Simulation summary

Crystal  Symmetry  System  Theory  Result  expt.
hexagonal Pd2As  -  (10-10) facet, film thickness 5.8 Å  r2SCAN meta-GGA  mean nearest-neighbour distance 2.511 Å; vertical distance between the film's topmost and bottommost nuclei 4.096 Å; shortest interatomic distance 2.483 Å  -
W2MoS6  Cm  neutral V_S center (site 5 of 6), 27-atom simulation cell, with respect to the elemental phases  PBE+D3(BJ)  ΔEf 3.25 eV  -
Ga2AlPSb2  P3m1  (11-20) facet, film thickness 6.3 Å  DFT (PBE)  E_vac − E_CBM 4.71 eV  -
Cu (copper)  Fm-3m  (001) facet, film thickness 8.9 Å  DFT (PBEsol)  work function φ 4.56 eV  work function 4.6 eV (single crystal, (001) face)
ordered Ga0.5Al0.5As0.75Sb0.25  R3m  (11-20) facet, film thickness 10.4 Å  DFT (PBE)  ionization energy 4.93 eV  -
β-gallium oxide  C2/m  (100) facet, film thickness 6.1 Å  HSE06@PBE  theoretical minimum vertical band gap 3.691 eV  bulk Ga2O3 (β, C2/m): smallest direct gap 4.9 eV (ARPES)
K2TaSbO6  P4/mmm  N_O center (next to 2 Ta), with 3.33% nitrogen  r2SCAN meta-GGA  total magnetic moment per cell 1 μ_B; highest spin moment of any atom 0.607 μ_B  -
VNiSi  F-43m  -  DFT (PBEsol)  net magnetization 0.29 μB/atom  -
MoReS4  Pmma  atomically thin sheet, 2L  rev-vdW-DF2  cleaving energy 0.54 J/m2  -
CoNiAlAs  Pmc2_1  -  AM05  theoretical band gap 0.00 eV  -
Cu2HfP2  P-3m1  O_P center, substituted fraction x = 1/12  SCAN  electronic DOS in a window of about ±0.4 eV centered on the Fermi energy 0.165 states/eV per atom  -
ordered In0.5Ga0.5N  R3m  (11-20) facet, film thickness 5.1 Å  PW91  theoretical band gap 0.58 eV  In0.5Ga0.5N (alloy, wurtzite, P63mc): band gap 1.75 eV (film, 295 K, optical absorption)